First-principles data

Q: What does HSE06 give for LiTaSe2 (R-3m, rhombohedral)?
A: The calculated direct band gap is 1.91 eV, the calculated density is 8.05 g/cc and the decomposition energy (negative if stable) is 23 meV per atom.

Q: What does HSE06 give for CaMg2N2 (P-3m1, trigonal)?
A: The calculated direct band gap is 3.25 eV.
In the lab, CaMg2N2 (P-3m1) shows a band gap of 3.2 eV (trigonal P-3m1, powder, 300 K, diffuse reflectance).